Simulation summary

When Cd4STe3 (P3m1) is calculated with LDA, the cell volume per atom is 31.2 Å³/atom.
We ran revTPSS on PtRhZr (P63/mmc, no. 194) and found that its cell volume per atom is 16.3 Å³/atom.
We ran HSE06 on ordered PdTe0.75Se1.25 (P3m1, no. 156) and found that its cell volume per atom is 21.5 Å³/atom.
When PtTe2 (P-3m1) is calculated with r²SCAN+SOC, the cell volume per atom is 26.3 Å³/atom. Measurements on PtTe2 (P-3m1) find a volume of 24.43 Å³/atom (diffraction).
When ordered Sn0.125Ge0.125Si0.75 (R3m, no. 160) is calculated with PET-MAD-S 1.6 (machine-learned potential), the cell volume per atom is 22.1 Å³/atom.
We ran SevenNet-l3i5 (machine-learned potential) on Fe8B3C (P422) and found that its cell volume per atom is 8.9 Å³/atom.
When OPd4S3 (I-42m, no. 121) is calculated with r2SCAN, the cell volume per atom is 17.0 Å³/atom.
We ran HSE06 on BaAl2Si2O8 (P-3) and found that its cell volume per atom is 14.7 Å³/atom. In the lab, BaAl2Si2O8 (P21/c) shows a volume of 14.31 Å³/atom (diffraction).
We ran rigid-ion Morse (force field) on ordered Ba0.25Sr0.75O (Pm-3m, no. 221) (-2% biaxial strain in the (001) plane) and found that its cell volume per atom is 17.4 Å³/atom.
We ran r²SCAN+SOC on YRu2Ga2C (P4/mmm) and found that its cell volume per atom is 15.2 Å³/atom.
When Ag3BiO6Tl2 (C2/m, no. 12) (+1.6% biaxial strain in the (100) plane) is calculated with PBE0-1/3+SOC, the cell volume per atom is 16.8 Å³/atom.
When Cu2HgS4Si (Pc, no. 7) is calculated with r²SCAN+rVV10, the cell volume per atom is 19.0 Å³/atom.
We ran r2SCAN on AlInN4Sc2 (Pm, no. 6) (+1% uniaxial strain along [010]) and found that its cell volume per atom is 13.5 Å³/atom.
When SrIrSn (P4/nmm) is calculated with LDA, the cell volume per atom is 24.1 Å³/atom.
We ran r2SCAN on ordered Mg0.75Zn0.25O (P4/mmm, no. 123) and found that its cell volume per atom is 9.4 Å³/atom.
When AuB2Ti2 (Cmmm, no. 65) is calculated with r2SCAN, the cell volume per atom is 11.8 Å³/atom.
We ran HSE06 on Ca3MgN4Rh4 (I4/mmm, no. 139) and found that its cell volume per atom is 15.3 Å³/atom.
We ran OFR2 on Al6NiZn2 (P-62m, no. 189) and found that its cell volume per atom is 14.8 Å³/atom.
We ran WC on Br4Cs2F2GeSn (Pm, no. 6) and found that its cell volume per atom is 29.6 Å³/atom.
When Ga2GeSe (I-42d, no. 122) (at 6 GPa) is calculated with PBEsol+D3(BJ), the cell volume per atom is 21.2 Å³/atom.
When AsGe2Ti3Zr3 (P-62m, no. 189) is calculated with vdW-DF3-opt2, the cell volume per atom is 17.7 Å³/atom.
We ran HSE06 on TeZr (P4/nmm, no. 129) and found that its cell volume per atom is 25.4 Å³/atom. When TeZr (P-6m2) is measured, the volume is 23.68 Å³/atom (diffraction).
We ran LAK on Al2CuIr2NiTi2 (P-4m2, no. 115) and found that its cell volume per atom is 14.1 Å³/atom.
We ran r2SCAN on SnTi5 (Cmmm, no. 65) and found that its cell volume per atom is 17.8 Å³/atom.